Calculated properties

compound  space group  system  method  remark  result  measured
SrSc2Hf2N5  C2/m, No. 12  -  r²SCAN  -  formation energy from the elements -1.9 eV per atom  -
KCuSi4O9  C2/m, No. 12  -  GGA-PBEsol  -  shear modulus G 12 GPa; tensile modulus 32 GPa  -
SnO  P4/ncc, No. 130  -  HSE06+D3  -  formation energy from the elements -1.2 eV per atom  SnO (tetragonal, P4/nmm): formation enthalpy -286 kJ/mol, or -1.48 eV/atom
Nb2Cr3Si  P6_3/mmc, No. 194  -  r²SCAN  -  volume per atom 14 A^3/atom  -
TiGeTe(001) surface  P4/nmm, No. 129  slab: large  RPBE  -  Cl adsorption energy (RPBE) 0.54 eV  -
Ba4SiSb4  P4_2/nmc, No. 137  -  r²SCAN  -  formation energy from the elements -1.1 eV per atom  -
Hg3Zn3Se4S2  C2, No. 5  -  r2SCAN+rVV10  -  net spin moment 0.0 μB per atom  -
NiCuBi6  Pmn2_1, No. 31  -  r²SCAN  -  crystal density 10.10 g/cc; energy above the convex hull of competing phases 89 meV per atom; energy of cohesion 2.69 eV per atom; total density of states (TDOS) at E_F 0.30 per eV per atom  -
GaSe2  P-1, No. 2  -  HSE  -  calculated minimum direct energy gap 1.36 eV; calculated band gap with SOC 1.34 eV  -
Be2TeSe(110) surface  Pmc2_1, No. 26  -  r2SCAN+rVV10  -  ionization potential 5.8 eV  -
Ti2Mo4CoAl  R-3m, No. 166  -  r²SCAN  -  formation energy from the elements -0.2 eV per atom  -
SrCaSi  Pnma, No. 62  start: r²SCAN  G₀W₀@r2SCAN  -  lowest direct QP gap from one-shot GW starting from r2SCAN 1.00 eV; direct QP gap minus fundamental QP gap (G_0W_0 from r2SCAN) 0.02 eV  -
Re2C  P6_3/mmc, No. 194  -  r²SCAN  -  bulk modulus B 425 GPa  bulk modulus 375 GPa (single crystal, single-crystal XRD under compression)
Ba4Zn3Si20  Pm-3n  (100) surface  r²SCAN  -  surface energy σ 0.9 J/m2  -
NiAs2O4  P4_2/mbc, No. 135  neutral nickel-site vacancy, Ni-rich  r2SCAN+U  -  defect formation enthalpy ΔH_f 4.8 eV  -
MgC2(001) surface  P4_2/mnm, No. 136  -  band alignment in G0W0 (on r2SCAN's bands)  the crystal distorts in a learned potential  E_vac − E_VBM at the G0W0 level 7.93 eV; depth of the G0W0 conduction band minimum below the vacuum level at the most stable surface 3.19 eV  -
Mn2Os3Si  Immm, No. 71  -  r²SCAN  -  volume per atom 13 A^3/atom  -
Ca8Ni15O20(PO6)(O2)7  Pm, No. 6  -  r2SCAN+U  -  formation energy from the elements -1.4 eV per atom  -
Sc2Zr3S9  R-3m, No. 166  -  DD-r2SCANH with spin-orbit coupling  -  DD-r²SCANH direct–fundamental gap difference E_g,dir − E_g 0.13 eV  -
perovskite SrIrO3  Pnma  -  r²SCAN  -  crystal density 8.85 g/cc; energy above the convex hull of competing phases 50 meV per atom; energy of cohesion 5.28 eV per atom; total density of states (TDOS) at E_F 0.40 per eV per atom  -
Cu3Sc2InO6  P63/mcm  -  the study of doping limits (r2SCAN, against HSE06's band edges)  -  Fermi-level limit for hole doping, measured upward from the top of the valence band -0.35 eV; n-type pinning energy below the CBM 1.65 eV  -
K2PdAs2(310) surface  Cmcm, No. 63  -  r2SCAN+rVV10  -  surface energy σ 0.3 J/m2  -
LiAc2AgO4  P21  (20-1) surface  r²SCAN  -  surface energy σ 0.8 J/m2  -
Mg3ZnTeSe3  P3m1, No. 156  -  HSE  -  calculated energy gap 2.5 eV  -